Computed values

At the GFN1-xTB (tight binding) level, tetragonal PbSiGe6 (I-4, #82) (remark: without LO-TO splitting) shows a top zone-centre optical mode of 282 cm⁻¹. According to optB86b-vdW, monoclinic ZnCd2 (C2/m, #12) has an electronic density of states near the Fermi level (within about 0.2 eV) of 0.304 states/eV per atom. According to PET-OMat-S (machine-learned potential), D019 YAl3 (P63/mmc) has a formation energy of -0.44 eV/atom. Measurements on YAl3 (P63/mmc) find a formation enthalpy of -185.6 kJ/mol (Calvet calorimetry). At the optB88-vdW level, rhombohedral AlB3N3As (R3m, #160) shows a formation energy of -0.71 eV/atom. At the r2SCAN meta-GGA level, orthorhombic Ga2TiMg5 (C222, #21) shows a net magnetization of 0.23 μ_B/atom. According to HSE06 hybrid DFT, tetragonal Ir3Ti2La (P4/mmm, #123) has a minimum optical phonon frequency ω_min at the Γ point (imaginary modes negative) of 74.76 cm⁻¹. At the r2SCAN meta-GGA level, BeCdGe2As4 (I-42m) (remark: without LO-TO splitting) shows a top zone-centre optical mode of 503 cm⁻¹. At the DFT (PBEsol) level, tetragonal NiRh2Ti (P4/mmm, #123) shows an atomic volume of 12.9 Å³ per atom.